Computed values

Calculations on C6H2B2Cl2S4 (P-1) (at 2 GPa) with HSE06+D3 yield a computed band gap of 4.08 eV.

With PBEsol, we obtain for CrGaB2O6 (R-3) (+0.75% uniaxial strain parallel to [0001]) a computed band gap of 2.08 eV.

Calculations on Cd3ZnS3Te (Amm2) with LDA yield a computed band gap of 0.00 eV.

Calculations on CeAs5 (P21/m) (at 3 gigapascals) with HSE06 yield a computed band gap of 0.00 eV.

With PBEsol, we obtain for CrTa2CN2 (I4/mmm) a computed band gap of 0.00 eV.

Calculations on Ba2HgSbBi (Cmc21) (-1.5% (001) biaxial strain) with N12 yield a computed band gap of 0.00 eV.

With GW (G0W0@PBEsol), we obtain for indium(III) fluoride (InF3) (R-3c) (same cell size and shape as IrF3) a computed band gap of 7.68 eV.

With r2SCAN-L, we obtain for Hf5Ru3 (P4/mmm) (on the lattice of Ti5Ru3) a computed band gap of 0.00 eV.

Calculations on ordered W0.75Mo0.25O3 (I4mm) with PBE0 yield a computed band gap of 2.13 eV.

Calculations on ordered Al0.5In0.25Ga0.25Se0.5S0.5 (Cm) (Cm-type order, 67% pairs of dissimilar atoms) with HSE06+D3 yield a computed band gap of 2.34 eV.

Calculations on ZrSnSe2S2 (P-4) (+2.4% biaxial strain in the (110) plane) with GLLB-SC yield a computed band gap of 2.19 eV.

With HSE06, we obtain for TiMoTaC3 (P3m1) (-3% uniaxial strain parallel to [0001]) a computed band gap of 0.00 eV.

With r2SCANh, we obtain for BaAg2GeSSe3 (P1) a computed band gap of 1.21 eV.

Calculations on C10H8Br2F2N2Pd (P-1) (at 0.5 GPa) with rVV10 yield a computed band gap of 2.27 eV.

With PBEsol, we obtain for Ga4BP5 (I-4m2) a computed band gap of 0.50 eV.

With r²SCAN, we obtain for Sc6C2N (C2/m) a computed band gap of 0.00 eV.

As measured, unstrained AlP (F-43m) has a band gap of 2.45 eV (300 K, indirect). With HSE06, we obtain for 2H-aluminium phosphide (-2.25% (0001) biaxial strain) a computed band gap of 2.61 eV.

Calculations on ZrNi2Si2 (I4/mmm) (+2% biaxial (100) strain at constant perpendicular cell length) with r²SCAN yield a computed band gap of 0.00 eV.

Calculations on NiMn2TiO6 (R3) with HSE06 yield a computed band gap of 2.67 eV.

In the lab, unstrained Ti2InN (Cr2AlC type, P63/mmc) shows a band gap of 0 eV (a metal, no gap). With TPSS, we obtain for Ti2InN (P63/mmc) (+3% biaxial (0001) strain at constant perpendicular cell length) a computed band gap of 0.00 eV.

With HSE06, we obtain for BaP3 (P21/c) a computed band gap of 2.11 eV.

With HSE06, we obtain for ordered K2Cd0.5Zn0.5Sn (C2/m) (C2/m-type order, 33% pairs of dissimilar atoms) a computed band gap of 0.45 eV.

Calculations on RbCuScF6 (P312) (same cell size and shape as RbCuAlF6) with r²SCAN yield a computed band gap of 0.00 eV.

When Cu3AsS4 (I-42m) at ambient pressure is measured, the band gap is 1.2 eV. With HSE06, we obtain for Cu3AsS4 (I-42m) (at 4.5 GPa) a computed band gap of 0.89 eV.